Simulation summary

Task: estimate the HSE06 hybrid DFT result for monoclinic Ga₂AgCuBr₈ in C2, monoclinic (at 3 GPa).
Answer: calculated E_gap 3.5 eV

Task: estimate the TASK result for cubic Rb₂SCl₆ in Fm-3m, cubic (-0.5% uniaxial strain along [111]).
Answer: calculated E_gap 2.7 eV

Task: estimate the HSE12s result for tetragonal RhIrW₂ in I4/mmm, tetragonal.
Answer: calculated E_gap 0.0 eV

Q: What does DFT (PBEsol) give for tetragonal Ge₄S₂SeTe in I-4m2, tetragonal (at 1.5 GPa)?
A: The calculated E_gap is 0.0 eV.

Q: What does DD-r2SCANH give for LiNbO3-type TiZnO₃ in R3c, rhombohedral (+1.5% biaxial strain in the (0001) plane)?
A: The calculated E_gap is 5.0 eV.
When unstrained TiZnO3 (R-3) is measured, the band gap is 3.06 eV.

Task: estimate the PBEsol+U result for ilmenite NiTiO3 in R-3 (-0.5% uniaxial strain along [0001]) (remark: not the ground state).
Answer: calculated E_gap 3.1 eV

Q: What does HSE06 hybrid DFT give for orthorhombic Sn₂In in Pnnm, orthorhombic (on the lattice of AuSn2)?
A: The calculated E_gap is 0.0 eV.

Task: estimate the RS-DDH result for CsRbTe in F-43m.
Answer: calculated E_gap 3.4 eV

Q: What does r2SCAN-L give for monoclinic Si₃C in C2/m, monoclinic (-1.5% biaxial strain in the (001) plane)?
A: The calculated E_gap is 0.0 eV.

Q: What does r2SCAN+SOC give for hexagonal Au₂Ta in P6₃/mmc, hexagonal?
A: The calculated E_gap is 0.0 eV.

Q: What does HSE06 hybrid DFT give for tetragonal CuAgPt in I4mm, tetragonal (on the lattice of AuAgCu)?
A: The calculated E_gap is 0.0 eV.

Task: estimate the HSE12s result for FeSi-type RuSi in P213 (+2.25% biaxial strain in the (001) plane).
Answer: calculated E_gap 0.6 eV
When unstrained RuSi (P213) is measured, the band gap is 0.31 eV (activated resistivity).

Task: estimate the r2SCAN-L result for ScW2B6 in P6/mmm.
Answer: calculated E_gap 0.0 eV

Task: estimate the SCAN+rVV10 result for famatinite Cu₃SbS₄.
Answer: calculated E_gap 0.0 eV
In the lab, Cu3SbS4 (I-42m) shows a band gap of 0.74 eV (famatinite, 298 K).

Task: estimate the HSE06 hybrid DFT result for hexagonal LiNa₂Sb in P6₃/mmc, hexagonal.
Answer: calculated E_gap 1.3 eV

Q: What does r2SCAN meta-GGA give for tetragonal Mg₂NaRbP₂ in P4mm, tetragonal?
A: The calculated E_gap is 1.7 eV.